Simulation summary

Task: estimate the r2SCAN+U result for Fe₅In₃O₁₂ in P6₃/mmc.
Answer: incompressibility 190 GPa

Task: estimate the HSE06 result for CsSrI₃ in Pnma.
Answer: computed Eg (direct) 5.09 eV

Q: What does r²SCAN give for Mn₂CuGa in P4/mmm?
A: The crystal density is 7.34 g/cc, the energy of cohesion is 3.44 eV/atom and the N(EF) is 0.279 per eV per atom.

Q: What does r2SCANh give for Ti₂TaO₂N₃ in Cmcm?
A: The computed electronic band gap is 2.1 eV.

Q: What does r2SCAN+rVV10 give for Cr2Te3 in P63/mmc?
A: The net magnetic moment μ is 1.2 μ_B/atom.
Measurements on Cr2Te3 (P-31c) find a net moment of 0.8 μB/atom (from magnetisation measurements).

Q: What does HSE06 give for NiTcO₃ in R3̄?
A: The maximum magnetic moment on an individual atom is 1.67 Bohr magnetons, the magnetisation μ0M is 0.00 T and the min(E_non-FM) − EFM is -141 meV per magnetic atom.

Task: estimate the r²SCAN result for SrSc₂O₄ in P2₁/m.
Answer: crystal density 4.15 g/cc and energy of cohesion 6.65 eV/atom
In the lab, SrSc2O4 (Pnma) shows a density of 4.59 g/cm³.

Task: estimate the r2SCAN+DMFT at 600 K with a fixed double counting, paramagnetic result for ScTi₄Mn₂ in R3̄m (double counting: fixed, bands: r2scan, kelvin: 600).
Answer: paramagnetic DMFT band gap 0.0 eV, largest long-time local moment (z component, paramagnetic DMFT) 1.33 Bohr magnetons and maximum root-mean-square z component of the instantaneous local moment in DMFT 2.34 Bohr magnetons

Task: estimate the r²SCAN result for AgPd2S3 in P-3m1.
Answer: volume 18 A^3/atom

Q: What does r²SCAN give for MgVBe2 in P21/m?
A: The computed electronic band gap is 0.0 eV.

Task: estimate the r²SCAN result for RbPO₃ in P2₁2₁2₁.
Answer: net magnetic moment μ 0.0 μ_B/atom

Task: estimate the r2SCAN+rVV10 result for ScInHfS5 in I41md.
Answer: volume 23 A^3/atom

Q: What does r2SCAN+rVV10 give for L11 AgSbTe₂?
A: The net magnetic moment μ is 0.0 μ_B/atom.

Q: What does r2SCAN+D4 give for Ag₂HgGeTe₄ in I4̄2m?
A: The G-modulus is 14 GPa and the E is 37 GPa.

Task: estimate the diffusion Monte Carlo on cohesion (with LDA's fixed nodes) result for Na₂C₂ in Immm.
Answer: cohesive energy E_coh from diffusion quantum Monte Carlo 4.28 eV/atom

Task: estimate the r2SCAN+U result for Ti2Si2O7 in C2/c.
Answer: G-modulus 68 GPa and E 180 GPa

Q: What does r²SCAN give for ScHf2N in P2/m?
A: The crystal density is 10.19 g/cc, the E_compound − E_competing phases is 11 meV per atom, the energy of cohesion is 6.47 eV/atom and the N(EF) is 0.36 per eV per atom.

Q: What does r2SCAN+rVV10 give for MoAu₅P₄ in P1̄?
A: The volume is 17 A^3/atom.

Q: What does r²SCAN give for Ca₄HfAs₄ in R3?
A: The E_form is -1.3 eV/atom.

Q: What does rev-vdW-DF2 give for CsRb₂I₂ in P3̄m1?
A: The crystal density is 3.02 g/cc, the E_compound − E_competing phases is 56 meV per atom and the N(EF) is 0.22 per eV per atom.

Task: estimate the r2SCAN+U result for Cu₃Al₂CrO₆ in C2/m.
Answer: G-modulus 73 GPa and E 193 GPa

Task: estimate the r²SCAN result for AgScIr₂O₆ in C2/m.
Answer: E_form -1.5 eV/atom

Q: What does r²SCAN give for TaVB₂C in P3m1?
A: The G-modulus is 248 GPa and the E is 586 GPa.

Task: estimate the a photovoltaic cell's simulation (drift-diffusion, with HSE06's gap and AMSET on r2SCAN's bands) result for AgInS2 in Pna21.
Answer: monochromatic cell efficiency η at 405 nm 34.2 %, FF under 405 nm laser irradiation 85 %, short-circuit current per unit incident power under 405 nm laser illumination 320 mA/W and open-circuit photovoltage under laser excitation at 405 nm 1.25 V

Task: estimate the r2SCAN+rVV10 result for TiTe₃ in P2₁/m.
Answer: G-modulus 17 GPa and E 43 GPa

Task: estimate the r2SCAN+DMFT at 600 K with a fixed double counting result for Sm₂MnCo₃Si₄ in P4̄m2 (double counting: fixed, bands: r2scan, kelvin: 600) (remark: 4f levels left out).
Answer: percentage of magnetic-ion-derived states at the poorer edge of the DMFT gap Eg, reported as 0 if Eg is zero or set by a wide band 0.00 %

Q: What does r²SCAN give for CrNi2Ir in I4/mmm?
A: The E_form is 0.0 eV/atom.

Q: What does r2SCAN+U+rVV10 give for MnRuO₃(SO₄) in P3̄?
A: The E_form is -1.4 eV/atom.

Q: What does r2SCAN+U give for Sr8YV3O16 in P4/m?
A: The net magnetic moment μ is 0.0 μ_B/atom.

Task: estimate the r²SCAN result for Nb₁₅Al₃Sn₂ (100) in P4₂/m.
Answer: surface energy per unit area 2.0 J m⁻²

Task: estimate the r2SCAN+U result for ZnFeF₅ in P1̄.
Answer: crystal density 4.09 g/cc

Q: What does r²SCAN give for Be6P3N in P1?
A: The net magnetic moment μ is 0.0 μ_B/atom.